Calculated properties

hybrid DFT (HSE06) run on LaSc5Zn4 in P4/mmm, (1 1 0) slab, 9.4 Å film finished: theoretical band gap = 0.00 eV
N12-SX run on ordered BaScAuTe0.5Se2.5 in Pm finished: theoretical band gap = 1.06 eV
HSE12s+SOC run on LuPtP in P-6m2, (11-20) slab, 6.1 Å film finished: theoretical band gap = 0.00 eV
HISS run on Al2CS in I-42d, (110) surface, 7.1 Å film finished: theoretical band gap = 2.69 eV
DFT (PBEsol) run on CaYAgS3 in P21/m, (0 0 1) slab, 8.8 Å film finished: theoretical band gap = 1.23 eV
DFT (r2SCAN) run on ordered PtGe0.5Sn0.5 in Pmmn, (1 0 0) slab, 6.0 Å film finished: theoretical band gap = 0.00 eV
DFT-LDA run on ordered PbSe0.5Te0.5 in C2/m, (0 1 0) slab, 11.1 Å film finished: theoretical band gap = 0.19 eV; vs measured: bulk PbSe0.5Te0.5 (alloy, Fm-3m): band gap 0.3 eV (300 K, optical gap)
rVV10 run on Ag2WSe4 in I-42m, 2D form, 2 layers finished: theoretical band gap = 1.01 eV
hybrid DFT (HSE06) run on Ca3Y in P4/nmm, (1 0 1) slab, 11.1 Å film finished: theoretical band gap = 0.00 eV
hybrid DFT (HSE06) run on Sc3HfZr2Ir6 in Cmmm finished: theoretical band gap = 0.00 eV
hybrid DFT (HSE06) run on Tl2PdClBr3 in Amm2, (0 1 0) slab, 10.1 Å film finished: theoretical band gap = 2.38 eV
hybrid DFT (HSE06) run on BaSrCa2Sb2O in I4mm, (1 0 0) slab, 4.8 Å film finished: theoretical band gap = 1.12 eV